Calculated properties

Crystal & Symmetry & Case & Method & Remark & Theoretical band gap [eV] & observed \\
\hline
Mg3Ti4Al & P4/mmm & on the lattice of Mg3Sc4Al & mBEEF & - & 0.0 & - \\
trigonal ordered Sc$_{0.5}$Al$_{0.5}$N & P3m1, No. 156 & -0.75% uniaxial strain along [11-20] & DD-PBE0 & - & 4.5 & - \\
trigonal SnNbHfC & P$\bar{3}$m1, No. 164 & - & HISS & - & 0.0 & - \\
CsCl-type IrAl & - & - & DFT (LDA) & - & 0.0 & - \\
orthorhombic CuIrSc & Cmcm, No. 63 & - & DFT-HSE06 & - & 0.0 & - \\
hexagonal GaInBP$_3$ & P6$_3$mc, No. 186 & -2% biaxial strain in the (0001) plane & r²SCAN+rVV10 & doubtful: the gap is so narrow that the bands may be crossed or inverted & 0.1 & - \\
orthorhombic AgGe & Cmcm, No. 63 & - & HISS+SOC & - & 0.0 & - \\
hexagonal Ag$_2$Ti & P6/mmm, No. 191 & - & AM05 & - & 0.0 & - \\
hexagonal InWTaC & P$\bar{6}$m2, No. 187 & - & WC & - & 0.0 & - \\
triclinic SnRaCl$_3$F$_3$ & P1, No. 1 & - & rev-vdW-DF2 & - & 3.4 & - \\
tetragonal MoTa$_2$ & P4/mmm, No. 123 & - & DFT-PBEsol & - & 0.0 & - \\
In2Al3As5 & I-4m2 & - & DFT-HSE06 & - & 1.6 & - \\
trigonal MgCa$_2$BaSi$_2$O$_8$ & P$\bar{3}$, No. 147 & - & CAM-B3LYP & - & 10.2 & - \\
trigonal W$_2$HfO$_8$ & P$\bar{3}$m1, No. 164 & -1.6% biaxial strain in the (0001) plane & HSE06+D3 & - & 5.2 & - \\
Rb2HfBr4I2 & C2/m & +2.4% uniaxial strain along [010] & DFT-HSE06 & - & 3.8 & - \\
cubic GaFe$_2$Ge & Fm$\bar{3}$m, No. 225 & - & DFT-HSE06 & - & 0.0 & - \\
orthorhombic Zn$_2$Cd$_2$S$_3$Se & Cmm2, No. 35 & - & DFT-r2SCAN & - & 1.7 & - \\
trigonal Cs$_3$BrI$_2$ & P$\bar{3}$m1, No. 164 & - & HSE12 & - & 5.2 & - \\
rhombohedral AlAgS$_2$ & R$\bar{3}$m, No. 166 & +2% biaxial strain in the (0001) plane, other dimensions held & mTASK & - & 3.3 & unstrained AlAgS2 (I-42d): band gap = 3.13 eV (single crystal, room-temperature gap) \\
rhombohedral InY$_2$Se & R$\bar{3}$m, No. 166 & - & DFT-HSE06 & - & 0.0 & - \\
Zn5Si & P-62m & - & HISS+SOC & - & 0.0 & - \\
orthorhombic PdPtRhHf & Pmmm, No. 47 & - & rSCAN & - & 0.0 & - \\
ScGaO2Se & P4mm & - & TASK & - & 2.3 & - \\
orthorhombic In$_2$S$_2$Se & Immm, No. 71 & - & optB88-vdW & - & 0.3 & - \\